Calculated properties

[LDA] NiSr₂H₄ (space group I4/mmm, #139) (remark: doubtful: it includes the strain energy of another functional's geometry): formation energy = -0.48 eV atom⁻¹
[r²SCAN] Ni₇Pd₅ (space group Cmmm, #65): B0 = 179 GPa
[HSE] TaNbAsBi (space group Cm, #8): calculated E_gap = 0.00 eV
[HSE] lanthanum monogermanide (space group Cmcm, #63): calculated E_gap = 0.00 eV [experiment: LaGe (Pnma): band gap = 0 eV (a metal, no gap)]
[LDA] Hf2Nb3CrN6 (space group P3m1): magnetization M = 0.14 μB per atom
[SevenNet-0 (machine-learned potential)] Pt₅Mo₃ (space group Pbam, #55): volume per atom = 15.6 Å3/atom
[SevenNet-l3i5 (machine-learned potential)] Au4Mg3 (space group Immm): minimum optical phonon frequency ω_min at the Γ point (imaginary modes negative) = 42.40 1/cm
[B3PW91] BiSF (space group P4/nmm, #129): calculated lowest direct bandgap = 2.821 eV
[r²SCAN] CuGeF₆ (space group R-3, #148): volume per atom = 11.6 Å3/atom
[HSE06+D3] LaGaO3 (space group Pm-3m): D_calc = 7.410 g/cm^3, mean NN distance = 2.090 Å, lattice parameter a = 3.860 Å, average La-site bond length (4 nearest neighbors) = 2.729 Å [experiment: LaGaO3 (perovskite, Pnma): density = 7.208 g/cm³ (from unit-cell volume)]
[HSE] AuCa₂O₂Cl (space group R-3m, #166), (0001)-plane biaxial strain: +1% (remark: doubtful: the k-points may have missed a band edge, or a crossing of bands): calculated E_gap = 4.08 eV
[CAM-B3LYP] TaTl₂SBr₅ (space group I4mm, #107): calculated E_gap = 5.62 eV